Computed values

formula; space group; case; experiment; method; result
Zn4SiGe3N8; P1; -1.2% uniaxial strain along [010]; -; r2SCAN meta-GGA; "lattice constant a 5.425 Å; lattice constant b 5.368 Å; lattice constant c 6.364 Å; density 5.553 g/cm³; mean distance to the nearest neighbour 1.852 Å; shortest distance from Si to its first shell of neighbours 1.744 Å"
Na₂Al₂SiAs; P4mm, #99; -; -; PET-OMat-S (machine-learned potential); lowest optical phonon at the zone centre (negative if imaginary) 103.8 cm⁻¹
rock-salt NbC; Fm-3m; at 4.5 GPa; NbC (Fm-3m) at ambient pressure: volume = 11.16 Å³/atom (diffraction); GGA-PBEsol; volume 10.8 Å³/atom
Co3S4; Fd-3m; +0.75% biaxial strain in the (001) plane; -; GGA-PBEsol; lowest optical phonon at the zone centre (negative if imaginary) 70.35 cm⁻¹